DFT results

Lu₂CoGe₂ (C2/m)
functional: PBE
lattice parameter a: 10.19 Å
b-axis length: 4.141 Å
unit cell dimension c: 9.989 Å
conventional-cell β: 117.3 deg

Te₃MoO₁₂ (R3̄), (0001) in-plane biaxial strain of +0.5%
functional: PET-OMat-S (machine-learned potential)
strain energy Es: 0.403 meV per atom
mean in-plane stress (negative in compression): 0.979 GPa

KFe₂As₂ (I4/mmm)
functional: PBE
mean density of states in a window of roughly ±0.2 eV centred on EF: 0.815 states/eV per atom
spin polarisation near the Fermi level: -64.55 %
maximum atom-resolved spin moment: 0.908 Bohr magnetons

InGa5P3As3 (Pm), +3% uniaxial strain along [001], other dimensions held
functional: PBEsol
mean nearest-neighbour distance: 2.426 Å
minimum distance from Ga to its nearest neighbors: 2.387 Å
maximum distance from Ga to its first-shell neighbors: 2.499 Å

zinc-blende AgI
functional: r2SCAN
V/N: 35 Å³ per atom
experiment: volume 34.31 Å³/atom (diffraction)

W2MoS9 (Cmmm), at 1 GPa
functional: PBEsol
mean density of states in a window of roughly ±0.4 eV centred on EF: 0.593 states/eV per atom

In₂O (Pn3̄m), under 2 GPa pressure
functional: PBE+D3(BJ)
V/N: 21 Å³ per atom

Tl₃AsSe₃ (R3m), under 3 GPa pressure
functional: r2SCAN
remark: doubtful
maximum distance from Tl to its first-shell neighbors: 3.934 Å

ScFeCl₆, freestanding sheet, +1% in-plane biaxial strain
functional: rSCAN
electron affinity: 6.4 eV

Be₃Cu (C2/m)
functional: PET-OMat-S (machine-learned potential)
V/N: 9 Å³ per atom

CsSnI2Br perovskite (P4/mmm)
functional: SCAN
V/N: 45 Å³ per atom

WC-type NbN (P6̄m2), under 8 GPa pressure
functional: PET-OMat-S (machine-learned potential)
remark: without LO-TO splitting
highest optical phonon frequency at Γ: 560 cm⁻¹

Sr₂SnTiO₆ (I4/m)
functional: PBEsol
E_f: -2.8 eV/atom

TiVW₂N₂ (C222₁)
functional: PBE
mean density of states in a window of roughly ±0.4 eV centred on EF: 0.467 states/eV per atom
relative energy vs. Imm2 ordering: -2.851 meV per atom

RbAu (Pm-3m), +2.25% biaxial strain in the (001) plane, other dimensions held
functional: PBE
mean nearest-neighbour distance: 3.688 Å
minimum distance from Au to its nearest neighbors: 3.688 Å
maximum distance from Au to its first-shell neighbors: 3.688 Å

C (Ia-3)
functional: Tersoff (force field)
V/N: 5 Å³ per atom
experiment: C (Fd-3m): volume 5.67 Å³/atom (323 K, diffraction)

MnFe2 (P-3m1)
functional: PBE
remark: doubtful: the pseudopotential, basis or grid may have caused an error
lowest ω_opt(Γ) (< 0 if imaginary): 130.2 cm⁻¹

Re₂CoSi (F4̄3m), keeping the Mn₂CoSi lattice
functional: PBE
maximum atom-resolved spin moment: 1.049 Bohr magnetons

Si3CO8 (C2/m), at 8 GPa
functional: PBE
lattice parameter a: 8.524 Å
b-axis length: 5.114 Å
unit cell dimension c: 4.193 Å
volumetric mass density: 4.077 g/cm³
mean nearest-neighbour distance: 1.655 Å
minimum distance from Si to its nearest neighbors: 1.687 Å

InSc₄AlSb₆ (Cm)
functional: PET-OMAD-S (machine-learned potential)
lowest ω_opt(Γ) (< 0 if imaginary): 19.52 cm⁻¹

WTi3O8 (C2/m), +2% biaxial strain in the (001) plane
functional: PBEsol
remark: doubtful
strain energy Es: 7.422 meV per atom
mean in-plane stress (negative in compression): 5.880 GPa

NaAu2 (Fd-3m), -1% biaxial strain in the (001) plane
functional: PBEsol
calculated band-gap energy: 0.0 eV

Cu₄In₃GaO₈ (C2/m)
functional: LDA
V/N: 13 Å³ per atom

CsCu4S3 (P4/mmm)
functional: PET-OMat-S (machine-learned potential)
V/N: 19 Å³ per atom

Ga2TeSe, sheet
functional: HSE06@PBE
calculated band-gap energy: 1.9 eV

WMoSe₂Te₂ (P6̄m2)
functional: rev-vdW-DF2
calculated minimum direct band gap: 0.796 eV

ordered WSe₀.₅Te₁.₅ (Pm)
functional: r2SCAN+D3(BJ)
mean density of states in a window of roughly ±0.4 eV centred on EF: 0.219 states/eV per atom

Cd10SSe9 (Cm), +4.5% shear strain between [010] and [100]
functional: optB88-vdW
electron band mass: 0.06 m_e

Pb2SbBr (P3m1), on the lattice of Pb2SbI
functional: PET-MAD-S 1.6 (machine-learned potential)
bulk modulus K: 8 GPa

t-HfO₂
functional: SCAN
E_f: -3.9 eV/atom
experiment: HfO2 (phase not stated): formation enthalpy -3.862 eV/atom (298 K)

Pd₆Ge₂Si (P6̄), (0001) in-plane biaxial strain of +1%
functional: MACE-MPA-0 (machine-learned potential)
V/N: 15 Å³ per atom

ordered W₀.₅Mo₀.₅O₃ (Amm2), under uniaxial strain of +3% in the [010] direction
functional: PBE
lattice parameter a: 7.402 Å
b-axis length: 5.726 Å
unit cell dimension c: 5.542 Å
volumetric mass density: 5.313 g/cm³
mean nearest-neighbour distance: 1.796 Å
minimum distance from Mo to its nearest neighbors: 1.738 Å